When Fe3Ru4Si [#139] is calculated with HSE, the ΔHf is -0.35 eV atom⁻¹.
We ran DFT-LDA on ZnRhF6 [#147] and found that its magnetization M is 0.12 Bohr magnetons per atom.
When InWN3 [Pmc21] (on the lattice of YWN3) is calculated with GGA-PBEsol, the ⟨dNN⟩ is 1.964 Å and the average nearest-neighbor distance at the 8-coordinate In site is 2.552 Å.
We ran rVV10 on C3H5NSe2 [#2] and found that its ΔHf is -0.01 eV atom⁻¹.
We ran PET-MAD-S 1.6 (machine-learned potential) on TlSbF6 [#166] (initial space group R-3m) and found that its cell volume per atom is 16.8 Å³ per atom.
When cubic Heusler Mn3Ge [#225] is calculated with HSE, the calculated electronic band gap is 0.00 eV. In experiments on Mn3Ge (phase not stated), the band gap is 0 eV (a metal, no gap).
When ordered Cd0.2Hg0.8S0.6Te0.4 [#44] is calculated with r²SCAN, the ΔHf is -0.26 eV atom⁻¹.
We ran GGA-PBEsol on ordered BaMg0.5Hg0.5O2 [#10] (remark: doubtful) and found that its reciprocal of the direction-averaged inverse hole effective mass is 1.327 m_e.
When BaZn2As2 [#164] is calculated with r²SCAN, the cell volume per atom is 24.1 Å³ per atom. As measured, BaZn2As2 (Pnma) has a volume of 23.19 Å³/atom (diffraction).
We ran r²SCAN on LaCrO3 [R-3c] and found that its largest local magnetic moment (spin contribution) is 2.743 μB. When LaCrO3 (Pnma) is measured, the ordered moment is 2.8 μB (powder, for Cr, neutron diffraction).
When Cr4FeIr4 [#44] is calculated with GGA-PBEsol (remark: doubtful: the average over energy may be far from the value at the Fermi level itself, and can even change the other way), the near-Fermi-level density of states (DOS, window half-width ≈ 0.2 eV) is 1.191 states/eV per atom.
We ran rVV10 on C14H22Cl2Cu2N4O2 [#2] (6 GPa) (remark: doubtful: the cell isn't fully relaxed) and found that its cell volume per atom is 7.7 Å³ per atom. Measurements on C14H22Cl2Cu2N4O2 (P-1) at ambient pressure find a volume of 9.98 Å³/atom (293 K, diffraction).
When Pt5SnSb [#123] is calculated with SevenNet-l3i5 (machine-learned potential), the frequency of the lowest Γ-point optical mode (negative values denote imaginary frequencies) is 53.61 cm⁻¹.
We ran SevenNet-l3i5 (machine-learned potential) on IrPd7 [#225] and found that its B0 is 188 GPa.
When Ag5Se2Cl [C2/m] (+1.6% biaxial strain in the (001) plane) is calculated with HSE, the unit-cell edge length a is 7.139 Å, the length of lattice vector b is 7.281 Å, the cell parameter along the c axis is 7.934 Å, the ρ_calc is 6.637 g cm⁻³, the ⟨dNN⟩ is 2.624 Å and the minimum distance from Ag to its nearest neighbors is 2.525 Å.
When Mg2SnO3 [#10] is calculated with WC, the cell volume per atom is 12.3 Å³ per atom.
When Pb4Sn3Te7 [#160] is calculated with r²SCAN, the ρ_calc is 7.290 g cm⁻³, the ⟨dNN⟩ is 3.219 Å, the unit-cell edge length a is 4.571 Å, the cell parameter along the c axis is 78.49 Å and the average nearest-neighbor distance at the 6-coordinate Te site is 3.234 Å.
When Co2PtNi3 [P3m1] (-2.4% biaxial strain in the (0001) plane) is calculated with MACE-MPA-0 (machine-learned potential), the ΔE vs. the undeformed cell is 21.10 meV atom⁻¹ and the average in-plane stress (tensile positive) is -12.38 GPa.
When Nb2AlMo [#225] is calculated with SevenNet-l3i5 (machine-learned potential), the cell volume per atom is 16.8 Å³ per atom.
When PtZrSnSe6 [#163] is calculated with B3PW91 (remark: doubtful: it includes the strain energy of another functional's geometry), the relative energy E_rel (reference: P312 ordering) is 2.488 meV atom⁻¹.
When Mn5FePt2Ni8 [#2] (-3% (001) biaxial strain) is calculated with r²SCAN (remark: doubtful), the ΔE vs. the undeformed cell is 24.23 meV atom⁻¹ and the average in-plane stress (tensile positive) is -10.90 GPa.
We ran rev-vdW-DF2 on ordered Hf0.5Zr0.5RuN2 [#156] and found that its ΔHf is -0.64 eV atom⁻¹.
We ran AM05 on Ni2FeTaO6 [#146] and found that its magnetization M is 0.50 Bohr magnetons per atom.
We ran GGA-PBEsol on LaTaN2O [#69] (initial structure: Fmmm) and found that its calculated electronic band gap is 0.59 eV. When LaTaN2O (monoclinic perovskite, C2/m) is measured, the band gap is 1.95 eV (powder, UV-vis diffuse reflectance).